compound, space group, case, functional, remark, result, lab value
Mo₃TiS₂Se₄Te₂, P3m1, -, r²SCAN+D3(BJ), -, density of states N(E) averaged over approximately EF ± 0.4 eV 0.222 states/eV per atom; electron spin polarization in an energy window around EF 23.11 %; maximum site-projected spin moment 0.716 Bohr magnetons, -
Sr₂NaKCl₆, R3, -, PBEsol, -, elastic stiffness constant C33 26.67 GPa; elastic stiffness constant C44 9.89 GPa; Poisson's ratio (Voigt–Reuss–Hill average) 0.345; longitudinal wave speed cL in a polycrystal 3.652 km s⁻¹; S-wave velocity of the polycrystalline material 1.777 km s⁻¹; Debye temperature (elastic) 190.3 K, -
Co3Ni, P-6m2, -, r²SCAN-L, -, volume 10.7 A^3/atom, -
AlGa₂InSb₄, P-42m, -, r2SCAN, -, calculated minimum direct energy gap 0.451 eV, -
Zr2MnIr2CuAl2, Fmm2, +1.5% biaxial strain in the (100) plane, r2SCAN, -, density of states N(E) averaged over approximately EF ± 0.4 eV 0.391 states/eV per atom; total energy per atom referenced to zero strain 6.604 meV per atom; mean in-plane stress σ∥ (positive = tensile) 4.596 GPa, -
anti-CdI2-type Ti2O, P-3m1, +6.75% shear strain between [0001] and [1-100], TM, -, density of states N(E) averaged over approximately EF ± 0.2 eV 0.375 states/eV per atom; ⟨vF⟩ 3.784 10⁵ m/s; total energy per atom referenced to zero strain 18.72 meV per atom; τ 6.877 GPa, -
AlCu₂Co₂Ir, Imm2, at p = 12 GPa, HSE06, -, calculated VBM–CBM gap 0.00 eV, -
Au5Ge, R32, -, WC, -, density of states N(E) averaged over approximately EF ± 0.2 eV 0.285 states/eV per atom, -
rock-salt HgSe, Fm-3m, -, RPA@r²SCAN, -, energy relative to the P63/mmc phase 8.24 meV per atom, -
Pt₇Co₆Fe, C2/m, (001) in-plane biaxial strain of +1%, PBEsol, -, largest Co–ligand distance in the first coordination shell 2.678 Å; strain perpendicular to the (001) plane -0.885 %, -
MnZrGe, I4/mmm, -, PBEsol+DMFT, -, calculated VBM–CBM gap 0.00 eV, -
Sn₃Mg₄GeAs₈, P1, -, PET-MAD-S 1.6 (machine-learned potential), -, arithmetic mean of the Voigt and Reuss shear moduli 23.30 GPa; Hill Young's modulus EH 60.92 GPa; Poisson's ratio (Voigt–Reuss–Hill average) 0.307; longitudinal wave speed cL in a polycrystal 4.408 km s⁻¹; S-wave velocity of the polycrystalline material 2.324 km s⁻¹; Debye temperature (elastic) 257.6 K, -
RbBr, R3m, -, HSE06, -, mass density 3.234 g/cc; average nearest-neighbor distance 3.479 Å; unit-cell parameter a 4.817 Å; unit-cell edge length c 25.35 Å; average Br-site bond length (6 nearest neighbors) 3.493 Å, "RbBr (face-centred cubic, Fm-3m): density = 3.35 g/cm³"
Zn₄BeMgS₆, Cm, -2% [100] uniaxial strain, evGW0@r²SCAN, -, calculated VBM–CBM gap 4.39 eV, -
Na₂Se, P6₃/mmc, -, PBEsol, -, volume 22.5 A^3/atom, Na2Se (Fm-3m): volume = 26.31 Å³/atom (diffraction)
Ni₂TiW₅, P-4m2, -, r²SCAN+rVV10, -, volume 14.5 A^3/atom, -
Ni₂FeB, Pnma, -, PBEsol+DMFT, -, largest long-lived d-shell local moment in the paramagnetic state 1.803 Bohr magnetons; instantaneous d-shell moment (maximum over sites) 2.327 Bohr magnetons, -
Ag2FeSe2O6, R-3m, -, r2SCAN, not the ground state, net spin moment 0.36 Bohr magnetons per atom, -
Ga₃Ni₂Co, P4/mmm, -, r2SCAN, -, ΔEf -0.31 eV per atom, -
HgTlF₃, Pm-3m, -, PBEsol, doubtful: two programs disagree under PBEsol, ΔEf -1.49 eV per atom, -
C₁₀H₁₄O₄Pt, P-1, (001) in-plane biaxial strain of -0.5%, rVV10, doubtful, hole effective mass mh* harmonically averaged over directions 2.243 m_e, -
Pt3Ni, P4/mmm, -0.8% uniaxial strain along [001], PBEsol, -, volume 13.9 A^3/atom, -
Ti6Tl2O, Fm-3m, -, SevenNet-0 (machine-learned potential), without LO-TO splitting, top zone-centre optical mode 395 cm-1, -
CuPtBa₂, Amm2, -, r2SCAN, -, volume 30.7 A^3/atom, -